{"formula": "tetragonal barium titanate", "case": "on the r2SCAN structure", "xc": "r2SCAN0", "theoretical minimum direct energy gap [eV]": 4.80, "measured": "smallest direct gap = 3.13 eV (tetragonal, single crystal, 298 K, from k^2 extrapolation, optical absorption edge)"}
{"formula": "Ba₂B₆O₁₃H₄", "sg": "P2₁", "xc": "DFT-LDA", "theoretical minimum direct energy gap [eV]": 5.54}
{"formula": "YMnO₃ (yttrium manganite)", "sg": "P6₃cm", "case": "on the r2SCAN+U structure", "xc": "HISS", "theoretical minimum direct energy gap [eV]": 3.51, "measured": "optical gap = 1.28 eV (hexagonal, single crystal, 298 K, absorption edge)"}
{"formula": "W₂BiErO₉", "sg": "Pnma", "xc": "r2SCAN+rVV10", "remark": "4f levels left out", "theoretical minimum direct energy gap [eV]": 3.44}
{"formula": "zircon-type holmium phosphate", "xc": "HSE06 hybrid DFT", "remark": "4f levels left out", "theoretical minimum direct energy gap [eV]": 8.05}
{"formula": "rhodochrosite (manganese carbonate)", "xc": "optB88-vdW", "theoretical minimum direct energy gap [eV]": 2.27}
{"formula": "Sr-åkermanite (strontium magnesium disilicate)", "sg": "P4̄2₁m", "xc": "DFT (PBEsol)", "theoretical minimum direct energy gap [eV]": 4.82}
{"formula": "monoclinic WO2", "sg": "P21/c", "xc": "B3LYP", "theoretical minimum direct energy gap [eV]": 0.75}
{"formula": "Cu₃SbSe₃", "sg": "Pnma", "xc": "SCAN", "theoretical minimum direct energy gap [eV]": 0.75}
{"formula": "diamond-cubic Ge", "sg": "Fd-3m", "case": "on the r2SCAN structure", "xc": "DD-r2SCANH with spin-orbit coupling", "theoretical minimum direct energy gap [eV]": 0.52}
{"formula": "A15 SnV₃", "xc": "HSE06+D3", "theoretical minimum direct energy gap [eV]": 0.46}
{"formula": "cubic perovskite barium zirconate", "case": "on the r2SCAN structure", "xc": "G₀W₀@PBE", "theoretical minimum direct energy gap [eV]": 5.30, "measured": "smallest direct gap = 5.3 eV (cubic perovskite, Γ-Γ)"}
{"formula": "scheelite zirconium germanate", "xc": "revTPSS", "theoretical minimum direct energy gap [eV]": 4.11}
{"formula": "NaYTe4O10", "sg": "P42/nbc", "case": "on the r2SCAN structure", "xc": "DD-RSH-CAM with spin-orbit coupling", "theoretical minimum direct energy gap [eV]": 5.85}
{"formula": "BaZnOS (barium zinc oxysulfide)", "sg": "Cmcm", "case": "on the r2SCAN structure", "xc": "LC-ωPBE", "theoretical minimum direct energy gap [eV]": 8.81}
{"formula": "Be4Si2O7(OH)2", "sg": "Cmc21", "xc": "optB86b-vdW", "theoretical minimum direct energy gap [eV]": 6.14}
{"formula": "monoclinic NaSbS2", "sg": "C2/c", "xc": "optB88-vdW", "theoretical minimum direct energy gap [eV]": 0.87, "measured": "NaSbS2 (alloy, Fm-3m): smallest direct gap = 2.0 eV (film, optical absorption)"}
{"formula": "Ba₃Cr₂O₈ (barium chromate(V))", "sg": "R3̄m", "xc": "r2SCANh", "theoretical minimum direct energy gap [eV]": 1.43}
{"formula": "phase II cesium nitrate", "xc": "DFT-LDA", "theoretical minimum direct energy gap [eV]": 3.46}
{"formula": "NaCl-type barium telluride", "xc": "HSEsol", "theoretical minimum direct energy gap [eV]": 2.58}
{"formula": "Tb₃Fe₅O₁₂ garnet", "xc": "vdW-DF2", "remark": "4f levels left out", "theoretical minimum direct energy gap [eV]": 0.67}
{"formula": "ReCl₃ (rhenium trichloride)", "sg": "R3̄m", "xc": "r2SCANh", "theoretical minimum direct energy gap [eV]": 1.70}
{"formula": "BiCsGeS₄", "sg": "P2₁/c", "xc": "AM05", "theoretical minimum direct energy gap [eV]": 1.99}
{"formula": "Sn₂RbBr₅", "sg": "I4/mcm", "case": "on the r2SCAN+rVV10 structure", "xc": "mTASK", "theoretical minimum direct energy gap [eV]": 3.54, "measured": "optical gap = 3.08 eV (powder, 295 K, diffuse reflectance)"}